DFT results

Calculations on MoSeBr (space group F-43m, cubic) with r2SCAN+rVV10 yield a cell volume per atom of 21.9 Å3/atom.
Calculations on NaInP2S6 (space group R3, rhombohedral) with r2SCAN+rVV10 yield a cell volume per atom of 22.1 Å3/atom.
With r2SCAN meta-GGA, we obtain for LaMnTi2O6 (space group Pmc21, orthorhombic) a cell volume per atom of 11.4 Å3/atom.
Calculations on L-SbOF (space group Pnma) with rev-vdW-DF2 yield a cell volume per atom of 17.7 Å3/atom. As measured, it has a volume of 16.62 Å³/atom (diffraction).